Compound  Space group  measured  Theory  Mean atomic volume [Å^3/atom]
Al₃O₃N  R-3m  -  GGA-PBE  9
ScOBr·H₂O  P2₁/m  -  r²SCAN+rVV10  14
NiHfTa2O8  P2  -  GGA-PBE  12
KTlH₂S₂  I4/m  -  r²SCAN  21
HfSiS  P4/nmm  volume 16.52 Å³/atom (diffraction)  GGA-PBE  17
Sb3O4F  P2/c  -  r²SCAN+rVV10  16
Cu₂ZnB₂S₅  C2  -  r²SCAN  15
ordered Cs₀.₅Rb₀.₅Cl  Pmma  -  r²SCAN+rVV10  32